Crystal, Space group, Case, Method, Cell volume per atom [Å³ per atom], experimental value
Zr3NbFe2, "P4/mmm, No. 123", -, r2SCAN+rVV10, 17.2, -
MgIrSn2, "Cmcm, No. 63", -1.5% uniaxial strain along [001], DFT (r2SCAN), 20.3, -
Cd3HgS4, Amm2, -0.75% biaxial strain in the (010) plane, PET-OMAD-S (machine-learned potential), 26.0, -
C7H8N4S, "P2_1, No. 4", at 1 GPa, PET-MAD-S 1.6+D3(BJ) (machine-learned potential), 9.3, "C7H8N4S (P21) at ambient pressure: volume 10.49 Å³/atom (296 K, diffraction)"
W4ReMo3Sn4, "Amm2, No. 38", +1.5% biaxial strain in the (100) plane, PET-MAD-S 1.6 (machine-learned potential), 19.0, -
FeMn, "Pm-3m, No. 221", -, DFT (r2SCAN), 11.8, -
BeZn2Se2Te, "P3m1, No. 156", -, PET-OMAD-S+D3(BJ) (machine-learned potential), 21.5, -
LuPtC2, "P4/nmm, No. 129", -, r2SCAN+rVV10, 12.8, -
Zr3S4Te2, P3m1, -, r2SCAN+D3(BJ), 25.3, -
Ge2BiSc3Te8, "Pm, No. 6", -, rev-vdW-DF2, 30.0, -
LaF2I, R-3m, -, rev-vdW-DF2, 22.3, -
YCrB4, "Cmmm, No. 65", -, DFT (PBEsol), 9.5, YCrB4 (Pbam): volume 9.87 Å³/atom (diffraction)
ZrS5, Cmcm, -, r2SCAN+D3(BJ), 22.2, -
CsPbCO3F, "P-6m2, No. 187", -, DFT (PBEsol), 17.7, "volume 18.35 Å³/atom (293 K, diffraction)"
In4ZrTe4, "P-1, No. 2", +1% uniaxial strain along [001], PET-OMAD-S+D3(BJ) (machine-learned potential), 27.8, -
KGaBiH, "P3m1, No. 156", -, hybrid DFT (HSE06), 26.4, -
Na2AlH5, "P4/mmm, No. 123", -, PET-OMAD-S (machine-learned potential), 12.1, -
SnGe, "Amm2, No. 38", -, DFT (PBEsol), 22.6, -
Pr2O2Se, P-3m1, -, MS-B86bl, 19.5, volume 19.66 Å³/atom (diffraction)
Cr2B, "I4/mcm, No. 140", at 4.5 GPa, PET-OMat-S (machine-learned potential), 9.3, Cr2B (I4/mcm) at ambient pressure: volume 9.67 Å³/atom (diffraction)
AlAsO4, "C222_1, No. 20", -, SevenNet-l3i5+D3(BJ) (machine-learned potential), 14.7, AlAsO4 (P3121): volume 13.66 Å³/atom (diffraction)
Hf4CuNi3Ge8, "I-42m, No. 121", -, PET-OMat-S (machine-learned potential), 16.1, -
MgLaZn2In, F222, I-4m2 order, DFT (PBEsol), 21.8, -
Cu3W13, Amm2, -, DFT (r2SCAN), 15.3, -
1T-TiS2, -, -, DFT (LDA), 17.2, volume 19.14 Å³/atom (diffraction)
Lu5Mn2C7, Cmmm, -, DFT (PBE), 12.8, -
C3ClN, P21/m, -, HSE06+D3, 19.1, -
Cs2CuCl3Br, "I4mm, No. 107", -, WC, 29.4, -
NaAgBaFeV2O8, "P3m1, No. 156", +1% biaxial strain in the (0001) plane, DFT (PBEsol), 12.8, -
Au2InGaTe4, "I-42m, No. 121", -, DFT (PBEsol), 31.1, -
MgScIr4, F-43m, -, optB88-vdW, 16.8, -
SrO, "P6_3/mmc, No. 194", +2% biaxial strain in the (11-20) plane, hybrid DFT (HSE06), 17.4, "unstrained SrO (Fm-3m): volume 17.19 Å³/atom (298 K, diffraction)"